Computed values

crystal, space group, system, experiment, method, remark, E_form [eV per atom]
Co2Si, P63/mmc, -, "Co2Si (Pnma): formation enthalpy -27.6 kcal/mol (298 K, listed as formation energy)", rev-vdW-DF2, -, -0.39
InGa5N6, P3m1, -, -, PET-OMAD-S (machine-learned potential), -, -0.47
Mg2RuMnO6, P21/c, -, -, PBE+U, -, -2.20
Ga2AsN, Cm, -, -, PET-OMAD-S (machine-learned potential), -, -0.28
GeSSe, P3m1, -, -, r²SCAN+rVV10, -, -0.25
NbW2MoS8, P-6m2, -, -, r²SCAN+rVV10, -, -1.07
BaFeCu9As4, C2/m, -, -, GGA-PBE, -, -0.13
Au2CuSn, P21/m, -, -, GGA-PBEsol, -, -0.08
AgCuPdSn, F-43m, -, -, DFT-LDA, -, -0.15
Sr2HfZrO6, Fm-3m, -, -, r²SCAN, -, -3.66
NiAs-type MnSb, P63/mmc, spins ferromagnetic, "MnSb (P63/mmc): formation enthalpy -50 kJ/mol (298 K, thermochemical tables)", MS2, doubtful: it includes the strain energy of another functional's geometry, -0.14
MgTiO3, R-3c, -, "MgTiO3 (R-3): formation enthalpy -1572 kJ/mol, or -3.258 eV/atom (powder, 298 K, quoted from thermochemical tables)", SevenNet-0 (machine-learned potential), -, -2.88
InSbSeTe2, C2/m, -, -, PBE+D3(BJ), -, -0.25
InB2N2P, P3m1, -, -, MACE-MPA-0 (machine-learned potential), doubtful: it relaxed to a cell whose proportions differ from the given one's by over 8%, -0.03
cubic perovskite LaMnO3, -, -, "LaMnO3 (Pnma): formation enthalpy -1425 kJ/mol (298.15 K, experimental standard enthalpy)", LAK, doubtful: it includes the strain energy of another functional's geometry, -3.02
Pb3S2Se, P3m1, -, -, PET-OMat-S (machine-learned potential), doubtful: it relaxed to a cell whose proportions differ from the given one's by over 8%, -0.40